We ran r²SCAN on MnCoPt2 (#123) (remark: not the ground state; doubtful) and found that its orbital moment of the most magnetic element is 0.020 μB. When YScTi4Co2 (#2) (2 + 2 superlattice) is calculated with MACE-MPA-0 (machine-learned potential), the bulk modulus is 84 GPa. When WIr2Ga (P4/mmm) is calculated with BLYP (remark: doubtful: it includes the strain energy of another functional's geometry), the formation energy is -0.24 eV per atom. We ran HSE03 on a nanosheet of NbS2H (two layers, turned 180°, S over S) and found that its ionization energy is 6.82 eV. We ran MACE-MPA-0 (machine-learned potential) on CoNiSi (#62) and found that its formation energy is -0.49 eV per atom. We ran PET-MAD-S 1.6 (machine-learned potential) on ordered Hf0.25Zr0.25Ti0.5Ge2 (#25) (2 + 2 superlattice) and found that its formation energy is -0.47 eV per atom. We ran WC on ordered MnFe2Sn0.5Si0.5 (#123) (1 + 1 superlattice) and found that its volume is 11.7 Å³ per atom. When TaNb2WGa2 (#99) (1 + 1 superlattice) is calculated with PBEsol+DMFT, the theoretical band gap is 0.00 eV. When Ag2BiSb (Pmma) (1 + 1 superlattice) is calculated with r²SCAN, the formation energy is 0.12 eV per atom. When Gd2VAsO8 (I-4m2) (1 + 1 superlattice) is calculated with PET-OMat-S (machine-learned potential), the bulk modulus is 116 GPa. We ran HISS on MnCu5 (#38) (remark: not the ground state) and found that its density of states within about 0.4 eV of the Fermi level is 0.234 states/eV per atom, its spin polarisation near the Fermi level is -7.32 % and its largest spin moment on one atom is 4.392 μB. When scheelite-type CaMoO4 is calculated with MS-PBEl (remark: doubtful: it includes the strain energy of another functional's geometry), the formation energy is -2.49 eV per atom. Measurements on CaMoO4 (I41/a) find a formation enthalpy of -1541.4 kJ/mol (single crystal, 298 K). When CsCdBr3 (#194) is calculated with PET-OMat-S (machine-learned potential), the volume is 37.6 Å³ per atom. Measurements on CsCdBr3 (P63mc) find a volume of 34.87 Å³/atom (293 K, diffraction). When Sc4SbAsS2 (#166) (2 + 2 superlattice) is calculated with GGA-PBEsol, the formation energy is -1.60 eV per atom. When ordered Pd3Al0.5In0.5 (#166) (2 + 2 superlattice) is calculated with HSE, the theoretical band gap is 0.00 eV. We ran revTPSS on Au2In2Sn (P3m1) and found that its theoretical band gap is 0.00 eV. We ran vdW-DF2 on Hf2InN (#166) (remark: doubtful: it includes the strain energy of another functional's geometry) and found that its formation energy is -0.85 eV per atom. When MnCrS4 (#187) (1 + 1 superlattice) is calculated with r2SCAN+D3(BJ), the density of states within about 0.4 eV of the Fermi level is 0.414 states/eV per atom, the spin polarisation near the Fermi level is -10.05 % and the largest spin moment on one atom is 2.709 μB. We ran r²SCAN on Hg4SrBi2 (#166) and found that its density of states within about 0.4 eV of the Fermi level is 0.327 states/eV per atom. When V6GaNi (#115) (2 + 2 superlattice) is calculated with GGA-PBEsol, the theoretical band gap is 0.00 eV. We ran rigid-ion Morse (force field) on SnSiO4 (I-4m2) and found that its bulk modulus is 206 GPa. When Hg3S2Se (Cc) is calculated with PET-MAD-S 1.6 (machine-learned potential), the volume is 27.3 Å³ per atom. When tetragonal CrB is calculated with MACE-MPA-0 (machine-learned potential), the volume is 8.2 Å³ per atom. Measurements on CrB (Cmcm) find a volume of 8.55 Å³/atom (diffraction). When CoCuF4 (#65) (1 + 1 superlattice) is calculated with vdW-DF-cx (remark: doubtful: the run may have ended in a false, metastable or unconverged electronic or spin state), the density of states within about 0.4 eV of the Fermi level is 0.945 states/eV per atom, the spin polarisation near the Fermi level is -47.11 % and the largest spin moment on one atom is 2.716 μB.